- Si3SbAs2 (space group C2/m): r²SCAN+D4 formation energy -0.02 eV/atom
- HgScB (space group #166): DFT (r2SCAN) formation energy -0.56 eV/atom
- MgLi2SiTe2Se2 (space group #7): DFT (r2SCAN) formation energy -0.94 eV/atom
- RbAsS6 (space group P21/m): r²SCAN+rVV10 formation energy -0.36 eV/atom
- Y3SrSi4 (space group #59), NSP calculation: DFT (r2SCAN) formation energy -0.79 eV/atom
- AcGe3 (space group R-3m): DFT (r2SCAN) formation energy -0.41 eV/atom
- GdSn23O47F (space group Amm2): DFT (r2SCAN) formation energy -1.93 eV/atom
- ReNbTa4La3Rb3O21 (space group #1): r²SCANh formation energy -3.04 eV/atom
- Ni9Co12Te4 (space group #63): DFT (r2SCAN) formation energy -0.04 eV/atom
- Sn2Pd4K2Cs (space group #42): DFT (PBEsol) formation energy -0.33 eV/atom
- MoBaO3 (space group #123): r²SCAN+U formation energy -2.64 eV/atom [measured: MoBaO3 (Pm-3m): formation enthalpy = -1227 kJ/mol (give or take 0.031, at 298 K, by bomb calorimetry and emf)]
- tantalum diselenide (TaSe2) (space group #166): r²SCAN+D4 formation energy -0.93 eV/atom
- In2BiHoO6 (space group #26): DFT (r2SCAN) formation energy -2.19 eV/atom
- zirconium tetrachloride (ZrCl4) (space group #14): r²SCAN+rVV10 formation energy -2.14 eV/atom [measured: ZrCl4 (P2/c): formation enthalpy = -980.5 kJ/mol (single crystal, 298 K)]
- VNi4Mg13O18 (space group #129): r²SCAN+U formation energy -2.60 eV/atom
- SnCoWTa (space group #139): DFT (r2SCAN) formation energy -0.04 eV/atom
- WTa7Ge16 (space group #16): DFT (r2SCAN) formation energy -0.08 eV/atom
- Al4Ba3O9 (space group #182): hybrid DFT (HSE06) formation energy -3.10 eV/atom
- delta′-dititanium nitride: DFT (PBEsol) formation energy -1.44 eV/atom [measured: Ti2N (P42/mnm): formation enthalpy = -397.4 kJ/mol (handbook value quoted as experimental)]
- SnTiBa2O6 (space group #225): hybrid DFT (HSE06) formation energy -2.74 eV/atom
- SnGa2Ir2 (space group #194): DFT (r2SCAN) formation energy -0.32 eV/atom
- SnTiNi2 (space group #225): DFT (r2SCAN) formation energy -0.43 eV/atom [measured: formation enthalpy = -187 kJ/mol (298 K, direct reaction calorimetry)]
- Nb32Ge15B (space group #8): DFT (r2SCAN) formation energy -0.50 eV/atom
- CsIr2S4 (space group Pm): r²SCAN+rVV10 formation energy -0.68 eV/atom
- Ba40MoGeBi14O16 (space group #139): r²SCAN+rVV10 formation energy -1.81 eV/atom
- Ru4Ti8Cu9Ca2O36 (space group #71): DFT (r2SCAN) formation energy -2.07 eV/atom
- YGe3 (space group #63): DFT-LDA formation energy -0.55 eV/atom
- GaNi4Si7 (space group #215): DFT (PBEsol) formation energy -0.46 eV/atom
- ZnZr2N (space group #12): DFT-LDA formation energy -1.14 eV/atom
- Ti3Al3Nd5O18 (space group #12): hybrid DFT (HSE06) formation energy -3.38 eV/atom
- MgV2O6·2H2O (space group #12): r²SCAN+rVV10 formation energy -2.04 eV/atom
- Zn3BeMg2P4 (space group #164): DFT (r2SCAN) formation energy -0.49 eV/atom